Calculated properties

Within HSE, triclinic Al3O12Sr2TaY2 in P1, #1 is found to have a calculated band gap of 5.44 eV. PtIrBr7 in C2/m was studied in r²SCAN+rVV10, where its density ρ equals 6.48 g/cm3 and its energy relative to competing phases equals 5 meV per atom. Within r²SCAN, the (101) surface of monoclinic AlNaTe2 in C2, #5 is found to have an E_vac − E_VBM of 4.92 eV. orthorhombic CaCoInSiV4 in Pmma, #51 (nonmagnetic calculation) was studied in r²SCAN, where its ΔH_f equals -0.37 eV per atom. Within r²SCAN+U+rVV10, triclinic CrF7Sn in P-1, #2 (remark: the magnetic order is undecided) is found to have a maximum local magnetic moment of 2.39 Bohr magnetons, a saturation magnetization of 0.33 T and an energy of the lowest non-ferromagnetic order relative to the ferromagnetic state of 0.0 meV per magnetic atom. CuNiO3 in R-3 was studied in r²SCAN, where its calculated band gap equals 0.00 eV. ThFe2GeC in P63/mmc was studied in r²SCAN, where its maximum local magnetic moment equals 2.33 Bohr magnetons, its saturation magnetization equals 0.00 T, its absolute value of the spin polarization at E_F equals 0.00 % and its energy of the lowest non-ferromagnetic order relative to the ferromagnetic state equals -142 meV per magnetic atom. YThPaAs4 in I212121 was studied in HSE, where its calculated band gap equals 0.13 eV. Within r²SCAN+rVV10, triclinic Cr2Mo2Te5 in P-1, #2 is found to have a density ρ of 7.00 g/cm3, an energy relative to competing phases of 20 meV per atom, a cohesive energy of 3.91 eV per atom and a Fermi-level density of states of 0.35 per eV per atom. In the lab, Sn (I41/amd) shows a volume of 27.06 Å³/atom (298 K, diffraction). Within r²SCAN+rVV10, tetragonal tin in P-4m2, #115 is found to have an average volume per atom of 33.1 Å3/atom. trigonal Al2Ni2Si in P-3m1, #164 was studied in r²SCAN, where its average volume per atom equals 12.9 Å3/atom. Within r²SCAN+rVV10, monoclinic CO3SZn2 in P2, #3 is found to have an average volume per atom of 12.3 Å3/atom.